Calculated properties

crystal	space group	system	method	computed lowest direct bandgap [eV]	lab value
rhombohedral Li8PbO6 (octalithium plumbate)	R-3	-	HSE06@PBE	3.890	-
CdHgZn2S4	Cm	-2% biaxial strain in the (100) plane	AM05	0.981	-
orthorhombic PbTiO3 (lead(II) titanate)	Amm2	-3% (100) biaxial strain	GW (G₀W₀@PBE)	3.835	-
cubic SrZrO3	Pm-3m	-	GW (G₀W₀@LDA)	5.442	-
trigonal MgB2Cl8	P-3m1	-	HSE06	4.914	-
cubic GeSnO3	Pm-3m	-	HSE06@PBE	3.694	-
BiScSeTe2	-	two-dimensional (2D) nanosheet, uniaxial strain of +4.8% parallel to the shortest primitive vector	HSEsol	1.422	-
tetragonal In2Al5N7	I-4m2	-	PBEsol	1.707	-
trigonal ordered Ga0.25Al0.75N	P3m1	-1% (0001) biaxial strain	HSE06@PBE	4.757	Ga0.25Al0.75N (alloy, wurtzite, P63mc): band gap 5.25 eV (film, 300 K, deep-UV photoluminescence)
tetragonal TlPbClI2	P4/mmm	-	PBEsol	1.073	-
monoclinic AgP2 (silver diphosphide)	P21/c	shear strain of +1.5% between the [001] and [010] directions	PBE0	2.034	-
Ta3NbO10	Pmm2	+1.5% uniaxial strain along [001]	PBEsol	2.429	-
tetragonal Sr2PbTiO6	P4mm	uniaxial strain ∥ [100]: -0.5%	PBE	1.551	-
rhombohedral SiC (carborundum)	R-3m	-	PBE	1.828	SiC (3C, F-43m): smallest direct gap 6.0 eV (298 K)
tetragonal tin(II) oxide	-	+0.8% (001) biaxial strain	rSCAN	2.156	unstrained SnO (P4/nmm): smallest direct gap 2.5 eV
GaN (gallium mononitride)	-	-1% (0001) biaxial strain	GW (G₀W₀@PBE)	2.900	unstrained GaN (wurtzite, P63mc): band gap 3.4 eV (at Γ)
monoclinic ordered Ga0.5Al0.5Sb	Cm	uniaxial strain ∥ [001]: -0.8%	PBE0@PBE	1.504	-
GaP	R-3m	-	PBEsol	1.148	GaP (F-43m): smallest direct gap 2.77 eV (298 K, spectroscopic ellipsometry)
gahnite (zinc aluminate)	-	uniaxial strain ∥ [001]: -2.4%	LDA	3.824	-
monoclinic V2O5 (divanadium pentoxide)	C2/c	lattice fixed to that of Nb2O5	PBE	2.235	unstrained V2O5 (Pmmn): smallest direct gap 2.3 eV (powder, diffuse reflectance)
orthorhombic Ga2AlAs3	Imm2	uniaxial strain ∥ [010]: +1.6%	GW (G₀W₀@PBE)	1.333	-
trigonal InBAl2N4	P3m1	-	GW (G₀W₀@PBEsol)	2.148	-
orthorhombic ordered Ga0.2Al0.8As	Imm2	-	r2SCAN+D3(BJ)	1.828	-
cubic perovskite lead metastannate	-	-	HSEsol	3.668	PbSnO3 (Fd-3m): band gap 2.8 eV (powder, UV-vis diffuse reflectance)